Simulation summary

r²SCAN gives the (100) facet of IrPdGe (space group P4/nmm, #129) (7.8 Å film) (remark: doubtful: it includes the strain energy of another functional's geometry) a γ_surf of 1.53 J/m2. r²SCAN predicts that Co substituting for Ni (CoNi) (next to 8 Al and 3 Ti) in Ti2Ni2Cu2Al9 (space group P3m1, #156) (16.7% Co) has a density of states within about 0.4 eV of the Fermi energy of 0.437 states/eV per atom. GGA-PBEsol predicts that Fe substituting for Co (FeCo) (next to 8 Co, 3 Ge and 2 Si) in Co4SiGe (space group Pmc2_1, #26) (12.5% Fe) has a lattice parameter a of 3.720 angstrom, a b-axis lattice constant of 7.079 angstrom, a c of 4.890 angstrom, a mean distance between the dopant and its 13 nearest neighbours of 2.524 angstrom and a volume change per atom of 0.590 %. GGA-PBEsol predicts that NaCl-type thorium monosulfide has a volume of 22.6 Å³/atom. In experiments on it, the volume is 22.93 Å³/atom (diffraction). GGA-PBEsol predicts that Mg3SeO6 (space group R-3) has a ΔEf of -2.01 eV/atom. GGA-PBEsol predicts that the (100) facet of CaMnSn (space group P4/nmm, #129) (4.4 Å film) (remark: not the ground state) has a γ_surf of 0.96 J/m2. PBE+D3(BJ) predicts that a two-dimensional (2D) nanosheet of PtAsBr (space group P3m1, #156) (3 layers) (remark: doubtful) has a conduction band minimum below the vacuum level of 4.05 eV. HSEsol predicts that HZO (space group Cmmm, #65) has a calculated largest spacing between adjacent energy levels near the Fermi level of 5.189 eV and a calculated ε(lowest unoccupied) − ε(highest occupied) of 5.189 eV.